Calculated properties

Q: What does HSEsol give for CsScSeTe in Pmm2?
A: The calculated band gap is 2.20 eV.

Task: estimate the SCAN result for the strontium iron nitride Sr₃FeN₃ in #176 (on the lattice of Ba3FeN3).
Answer: calculated band gap 0.00 eV

Task: estimate the GGA-PBEsol result for a freestanding sheet of ZnTeO₄ (on the lattice of ZnWO4).
Answer: calculated band gap 1.90 eV

Q: What does HSE06@PBE give for ordered GeS₀.₅Se₀.₅ in #14?
A: The calculated band gap is 1.40 eV.
As measured, GeS0.5Se0.5 (alloy, Pnma) has a band gap of 1.38 eV (polarised absorption and photoreflectance).

Task: estimate the GGA-PBE result for the gold gallium selenide AuGaSe₂ in #12.
Answer: calculated band gap 0.00 eV

Q: What does GW (G₀W₀@LDA) give for WMoS₃Se in #156 (remark: doubtful)?
A: The calculated band gap is 1.22 eV.

Q: What does PBEsol+D3(BJ) give for Al2NP in R3m (+3.38% shear strain between [0001] and [1-100])?
A: The calculated band gap is 0.00 eV.

Q: What does GGA-PBEsol give for CoSbO₄ in #119 (+1.6% biaxial strain in the (100) plane)?
A: The calculated band gap is 0.00 eV.

Task: estimate the HSE06 result for antiperovskite Ti₃AlN (+1.5% uniaxial strain along [110]).
Answer: calculated band gap 0.00 eV

Task: estimate the HSE06 result for ordered SnS₀.₅Te₀.₅ in #6 (+0.75% biaxial strain in the (010) plane).
Answer: calculated band gap 0.00 eV

Q: What does rev-vdW-DF2 give for ZnSnO3 in R3c?
A: The calculated band gap is 0.95 eV.
As measured, it has a band gap of 3.4 eV.

Task: estimate the PBE0 result for zinc-blende GaN.
Answer: calculated band gap 3.32 eV
As measured, it has a band gap of 3.3 eV (zincblende, 0 K, direct).

Q: What does rSCAN give for wurtzite CdS in #186?
A: The calculated band gap is 1.50 eV.
Experimentally, CdS (P63mc) has a band gap of 2.42 eV.

Task: estimate the r²SCAN result for zinc-blende ZrC.
Answer: calculated band gap 0.73 eV

Q: What does HSE06 give for In₃NP₂ in #156?
A: The calculated band gap is 0.00 eV.

Task: estimate the GGA-PBEsol result for the tantalum vanadium oxide Ta₃VO₁₀ in #6.
Answer: calculated band gap 1.42 eV